Crystal  Space group  System  lab value  Method  Remark  Highest phonon wavenumber at q = 0 (without LO–TO splitting) [cm⁻¹]
N1 O4 Sc1  I4$_{1}$/amd  -  -  DFT-LDA  without LO-TO splitting  940
ZrRu3C  Pm-3m  at 2 GPa  -  PBE+rVV10L  without LO-TO splitting  536
ZrPtSe4  P2/m  +3.38% shear strain between [001] and [010]  -  SevenNet-0+D3(BJ) (machine-learned potential)  without LO-TO splitting  206
sphalerite (ZnS)  -  -  highest zone-centre phonon 277 cm⁻¹ (Raman scattering at room temperature)  DFT (PBEsol)  without LO-TO splitting  280
In1 O6 Sc3  Cm  -  -  MACE-MPA-0 (machine-learned potential)  without LO-TO splitting  630
Ag1 Hf2 In1 O6  P4/mmm  -  -  SevenNet-l3i5 (machine-learned potential)  without LO-TO splitting  759
W2Mo  Fmmm  -  -  PET-MAD-S 1.6 (machine-learned potential)  without LO-TO splitting  200
Br1 Cl1 N2 Ti2  Pmm2  (001) plane strained biaxially by +0.75%  -  DFT-LDA  without LO-TO splitting  657
Cd2 S3 Se1 Zn2  P3m1  -  -  PET-OMAD-S (machine-learned potential)  without LO-TO splitting  330
Mo2 Ti1  I4/mmm  -  -  PET-OMAD-S (machine-learned potential)  without LO-TO splitting  275
cubic perovskite SrTiO$_{3}$  -  ε_[001] = +1.5%, uniaxial  unstrained SrTiO3 (cubic perovskite, Pm-3m): highest zone-centre phonon 544 cm⁻¹ (single crystal, 300 K, infrared ellipsometry)  DFT (PBE)  without LO-TO splitting  508
ordered Sc$_{0.5}$Ga$_{0.5}$N  R$\bar{3}$m  same cell size and shape as ScInN$_{2}$  -  DFT (PBE)  without LO-TO splitting  510
Ca2TiPbO6  P4/mmm  -  -  r2SCAN meta-GGA  without LO-TO splitting  826
ordered W$_{0.25}$Mo$_{0.75}$S$_{2}$  P$\bar{6}$m2  -  -  rev-vdW-DF2  without LO-TO splitting  461
C7 Si1  P$\bar{4}$3m  (001) plane strained biaxially by +1%  -  DFT (PBE)  without LO-TO splitting  1195
S2 Ta1  -  atomically thin sheet, biaxially strained in plane by +2.4%  -  PW91  without LO-TO splitting  379
wurtzite GaN  P63mc  +3% shear strain between [1-100] and [0001]  unstrained GaN (P63mc): highest zone-centre phonon 692 cm⁻¹ (300 K, inelastic x-ray scattering)  GFN1-xTB (tight binding)  without LO-TO splitting  461
Al2 As5 Ga4 Sb1  Pm  -  -  DFT (PBEsol)  without LO-TO splitting  367
Ga1 Li1 O6 Zr2  P4/mmm  -  -  SevenNet-0 (machine-learned potential)  without LO-TO splitting  747
half-Heusler TiCoAs  F-43m  -  -  DFT (PBE)  without LO-TO splitting  279
3R-MoSe$_{2}$  -  (0001) plane strained biaxially by -1.5%  MoSe2 (monolayer, P63/mmc): highest zone-centre phonon 355.1 cm⁻¹ (monolayer, 4 K, near-resonant Raman)  GFN1-xTB (tight binding)  doubtful: it relaxed to a cell whose proportions differ from the given one's by over 8%; without LO-TO splitting  295
Ag1 Mg2 Pt1  Fm$\bar{3}$m  P = 8 GPa  -  DFT (PBEsol)  without LO-TO splitting  318
O4 Si1 Zr1  Cmmm  same cell size and shape as TiSiO$_{4}$  unstrained O4 Si1 Zr1 (zircon, tetragonal, I41/amd): highest zone-centre phonon 1008 cm⁻¹ (Raman spectroscopy)  PET-MAD-S 1.6 (machine-learned potential)  without LO-TO splitting  1015
Cd1 Hg1 S1 Se1  R3m  (0001) plane strained biaxially by -2%  -  PET-MAD-S 1.6 (machine-learned potential)  without LO-TO splitting  261